According to DD-RSH-CAM, WSeTe (space group #6) has a calculated smallest direct gap of 1.648 eV.
At the MACE-MPA-0 (machine-learned potential) level, Yb2ScInO (space group #123) shows a shear modulus (Hill average) of 39.01 GPa, a Young's modulus (Hill average) of 95.71 GPa, an elastic constant C11 of 102.0 GPa, an elastic constant C12 of 23.46 GPa, an elastic constant C13 of 45.98 GPa and an elastic constant C33 of 91.42 GPa.
At the MACE-MPA-0 (machine-learned potential) level, Zn3Ga5 (space group #166) shows a shear modulus (Hill average) of 7.97 GPa, a Young's modulus (Hill average) of 22.74 GPa, an elastic constant C11 of 55.24 GPa, an elastic constant C12 of 45.00 GPa, an elastic constant C13 of 50.64 GPa and an elastic constant C33 of 69.23 GPa.
At the PET-MAD-S 1.6 (machine-learned potential) level, Na2InScS4 (space group #164) shows a bulk modulus of 53 GPa.
According to HSE, Ag2Ga2S3Te (space group C2) has a formation energy of -0.5 eV/atom.
At the HSE03 level, rhombohedral BaBiO3 (space group #148) ((11-20) plane strained biaxially by +1.5%) (remark: doubtful: the cells may differ in a second way, such as a distortion that only some of them made, so their differences needn't come from the stated change) shows a calculated band gap of 0.6 eV.
At the LDA level, CaHfIr2Al (space group #119) shows a volume of 19 Å³/atom.
At the HSE06+D3(BJ) level, TeSePtS6 (space group #8) (remark: doubtful: the cell and its end members may not have kept one structure) shows an energy of mixing from Te2PtS6 and Se2PtS6 in the C2/m structure of 13.60 meV/atom.
According to GGA-PBEsol, SrGeSeO6 (space group #149) has a volume of 13 Å³/atom.
According to MACE-MPA-0 (machine-learned potential), RbVI3 (space group #194) (remark: not the ground state) has a volume of 40 Å³/atom. As measured, RbVI3 (P63cm) has a volume of 37.76 Å³/atom (diffraction).
At the GGA-PBEsol level, SiC3N4 (space group #6) shows a bulk modulus of 261 GPa.
At the MACE-MPA-0 (machine-learned potential) level, Cs2KCuF6 (space group #225) ((111) plane strained biaxially by -0.8%) shows a volume of 19 Å³/atom.
According to rVV10, PtTiTe3S (space group #156) has a calculated band gap of 0.0 eV.
According to GGA-PBEsol, Ag2BaSrSb2 (space group #115) has a calculated smallest direct gap of 0.500 eV.
According to HSE, ScInN2 (space group #59) (under uniaxial strain of -2% in the [001] direction) has a calculated band gap of 3.0 eV.
According to GGA-PBEsol, FeB-type TiSi ((001) plane strained biaxially by -1%) has a calculated band gap of 0.0 eV. Experiment gives unstrained TiSi (Pnma) a band gap of 0 eV (metallic, no gap).
According to GGA-PBEsol, InPS3Se (space group P1) (-1.5% uniaxial strain along [001]) has a volume of 25 Å³/atom.
At the HSE level, MgHgO2 (space group #166) (under 4 GPa) shows a calculated smallest direct gap of 3.633 eV.
According to GGA-PBEsol, Sn3PbSi2 (space group Imm2) (+3.6% biaxial strain in the (100) plane, other dimensions held) has a lowest optical phonon at the zone centre (negative if imaginary) of 34.20 cm⁻¹.
At the TM level, Al2B5N6P (space group #160) ((0001) plane strained biaxially by -1.5%) shows a density of states within about 0.4 eV of the Fermi level of 0.045 states/eV per atom.
According to r²SCAN, GaAl3N3P (space group #8) (+3% biaxial (010) strain at constant perpendicular cell length) has a lowest optical phonon at the zone centre (negative if imaginary) of 141.1 cm⁻¹.
At the GGA-PBEsol level, In3AlPAs3 (space group #25) (under 2 GPa) (remark: without LO-TO splitting) shows a highest zone-center phonon frequency of 397 cm-1.
According to HSEsol, TiW2Co (space group #44) has a calculated band gap of 0.0 eV.
According to GGA-PBEsol, NbCoP (space group P-62m) has a bulk modulus of 252 GPa.